Task: estimate the r2SCAN, with a whole hole result for Ti2Co3RhIn2 (P4/nmm, No. 129) (element: Co, hole: whole).
Answer: absorption cross-section at the first Co K-edge peak with a full core hole 0.033 Mb

Q: What does r2SCAN+U give for MgFe4O5 (P-1)?
A: The bulk modulus K is 165 GPa.
When Mg0.2Fe0.8O (alloy, NaCl-type cubic, Fm-3m) is measured, the bulk modulus is 148 GPa (300 K, hydrostatic static compression).

Task: estimate the r2SCAN result for ordered Hg0.6Cd0.4Te (P3221, No. 154).
Answer: ρ 7.58 g/cm³, energy relative to competing phases 60 meV per atom and cohesive energy Ec 1.77 eV atom⁻¹

Q: What does the RPA on formation and cohesion (on r2SCAN's orbitals) give for VRe (Pm-3m, No. 221)?
A: The compound formation energy from RPA total energies is -0.40 eV atom⁻¹.